First-principles data

HSE06+D3 run on perovskite KMgF3 finished: computed direct band gap = 10.05 eV
optB86b-vdW run on rutile ZnF2 finished: computed direct band gap = 3.54 eV; vs experiment: band gap = 7.0 eV
HSE06+D3 run on ZnAl2O4 spinel [Fd-3m] finished: computed direct band gap = 6.17 eV
HSE06 run on gamma-Ge3N4 finished: computed direct band gap = 3.53 eV
LC-ωPBE run on Ba2ZrS4 [I4/mmm], on the r2SCAN+rVV10 structure finished: computed direct band gap = 6.08 eV
HSE06 run on RbSc(SeO3)2 [P6_3mc], at the r2SCAN geometry finished: computed direct band gap = 5.95 eV; vs experiment: optical gap = 4.9 eV (298 K, UV-vis diffuse reflectance)
HSE06, corrected for spin-orbit coupling run on AuTeI [P21/c] finished: computed direct band gap = 1.53 eV; vs experiment: optical gap = 0.9 eV (approximate value, spectral reflectance)
HSE06+D3 run on ulexite (NaCaB5O6(OH)6·5H2O) finished: computed direct band gap = 7.17 eV
LC-ωPBE run on Bi2ZnB2O7 [Pba2], at the r2SCAN geometry finished: computed direct band gap = 8.94 eV
an optimally tuned hybrid with spin-orbit coupling run on Ba3InS4Cl [I4/mcm], r2SCAN+rVV10 optimized structure finished: computed direct band gap = 4.71 eV
HSE06 run on La4InSbS9 [P4_12_12] finished: computed direct band gap = 3.21 eV; vs experiment: optical gap = 2.07 eV
G0W0@PBE run on Cs2TeI6 [Fm-3m], on the r2SCAN+rVV10 structure finished: computed direct band gap = 2.56 eV
r2SCAN+D4 run on PbFeO(BO3) [Pnma] finished: computed direct band gap = 1.57 eV
PBE0 run on monoclinic WO2 [P2_1/c] finished: computed direct band gap = 1.16 eV
LAK run on cubic SrCl2 finished: computed direct band gap = 5.94 eV; vs experiment: band gap = 7.5 eV (Cl K and L2)
G0W0@r2SCAN run on defect chalcopyrite HgGa2S4, at the r2SCAN geometry finished: computed direct band gap = 2.99 eV; vs experiment: smallest direct gap = 2.84 eV (thiogallate, 300 K, optical)
LC-ωPBE run on BaCuSeF [P4/nmm], on the r2SCAN structure finished: computed direct band gap = 7.17 eV; vs experiment: band gap = 3.0 eV (298 K, bulk sample, undoped)
B3LYP run on jacobsite (MnFe2O4) finished: computed direct band gap = 1.59 eV
r2SCANh run on orthorhombic LaScO3, at the r2SCAN geometry finished: computed direct band gap = 5.51 eV; vs experiment: band gap = 6.0 eV (onset of optical conductivity)
G0W0@r2SCAN, plus r2SCAN's shift by spin-orbit coupling run on Ba3GeS5 [Pnma], r2SCAN+rVV10 optimized structure finished: computed direct band gap = 3.90 eV; vs experiment: band gap = 3.0 eV (orthorhombic, single crystal)
HSE06, corrected for spin-orbit coupling run on ZrI3 [Pmmn] finished: computed direct band gap = 1.14 eV
r2SCANh run on spinel CdIn2O4 finished: computed direct band gap = 2.46 eV
LC-ωPBE run on rock salt YN [Fm-3m], at the r2SCAN geometry finished: computed direct band gap = 6.38 eV; vs experiment: smallest direct gap = 1.45 eV (powder, optical absorption edge)
HSE06+D3 run on NaCl-type RbH finished: computed direct band gap = 3.88 eV; vs experiment: band gap = 4.91 eV (powder, optical transmission)